First-principles data

When C (Fd-3m) at ambient pressure is measured, the volume is 5.67 Å³/atom (293 K, diffraction). cubic C (space group Fd-3m, No. 227) (at 1.5 GPa) was studied in PBEsol, where its V/N equals 5.6 A^3/atom.
hexagonal WNbO4 (space group P-6m2, No. 187) (-1% biaxial strain in the (0001) plane) was studied in PBE+D3(BJ), where its V/N equals 11.7 A^3/atom.
Within r2SCAN, SnC (space group P63mc) (+3% biaxial strain in the (0001) plane) is found to have a V/N of 16.9 A^3/atom.
Within MACE-MPA-0 (machine-learned potential), rhombohedral Mg2TiGeO6 (space group R3, No. 146) (-1.6% uniaxial strain along [0001]) is found to have a V/N of 10.2 A^3/atom.
In experiments on ZnS (P63mc), the volume is 19.81 Å³/atom (diffraction). Within PBE, wurtzite ZnS (space group P63mc, No. 186) is found to have a V/N of 20.2 A^3/atom.
Experimentally, KO (Cmce) has a volume of 19.10 Å³/atom (diffraction). hexagonal KO (space group P-62m, No. 189) was studied in PET-OMat-S (machine-learned potential), where its V/N equals 18.9 A^3/atom.
In the lab, CoFe (Pm-3m) shows a volume of 11.66 Å³/atom (diffraction). Within EAM (force field), rhombohedral CoFe (space group R-3m, No. 166) is found to have a V/N of 11.4 A^3/atom.
Experiment gives unstrained SnO2 (P42/mnm) a volume of 11.91 Å³/atom (diffraction). Within rigid-ion Morse (force field), rutile SnO2 (space group P42/mnm) (+1% biaxial strain in the (001) plane) is found to have a V/N of 12.1 A^3/atom.
FePtNi6 (space group Fm-3m) was studied in PBEsol, where its V/N equals 11.2 A^3/atom.
monoclinic Y2ScInN4 (space group P2/m, No. 10) (-1.5% biaxial strain in the (010) plane) was studied in MACE-MPA-0+D3(BJ) (machine-learned potential), where its V/N equals 12.8 A^3/atom.
Within rev-vdW-DF2, Cd2ZnF6 (space group Immm) is found to have a V/N of 12.5 A^3/atom.
Sn2SiGe3 (space group P3m1) was studied in r2SCAN, where its V/N equals 26.2 A^3/atom.
Within PBEsol, orthorhombic LiCuHgI4 (space group P222, No. 16) is found to have a V/N of 32.3 A^3/atom.
Within PBEsol, cubic BaSiSO6 (space group F-43m, No. 216) is found to have a V/N of 10.4 A^3/atom.
Within PET-MAD-S 1.6 (machine-learned potential), WMo2N3 (space group Cm) is found to have a V/N of 10.0 A^3/atom.
Within PBEsol, rhombohedral HfZrCN (space group R3m, No. 160) is found to have a V/N of 12.1 A^3/atom.
rhombohedral Li2NbBiSe6 (space group R-3, No. 148) (at 1.5 GPa) was studied in CHGNet 0.3.0 (machine-learned potential), where its V/N equals 24.4 A^3/atom.
In the lab, unstrained CdAs2O6 (P-31m) shows a volume of 10.91 Å³/atom (293 K, diffraction). CdAs2O6 (space group P-31m) (-1.5% biaxial strain in the (0001) plane) was studied in PBEsol, where its V/N equals 11.0 A^3/atom.
Within MACE-MPA-0 (machine-learned potential), orthorhombic K2OsCl3Br3 (space group Fmm2, No. 42) is found to have a V/N of 30.8 A^3/atom.
Within vdW-DF-cx, monoclinic Li2ZnO2 (space group P21/c, No. 14) is found to have a V/N of 10.3 A^3/atom.
trigonal SnSi7C4Ge4 (space group P3m1, No. 156) was studied in GFN1-xTB (tight binding), where its V/N equals 17.0 A^3/atom.
orthorhombic HfZr3O8 (space group Cmmm, No. 65) was studied in MACE-MPA-0 (machine-learned potential), where its V/N equals 11.3 A^3/atom.
Within PBE, Mg2CdPI2Cl (space group P4/mmm) (+1% uniaxial strain along [001]) is found to have a V/N of 27.1 A^3/atom.
Experiment gives NaNiO2 (C2/m) a volume of 9.98 Å³/atom (diffraction). Within PET-OMat-S (machine-learned potential), O'3-NaNiO2 (space group C2/m) is found to have a V/N of 10.2 A^3/atom.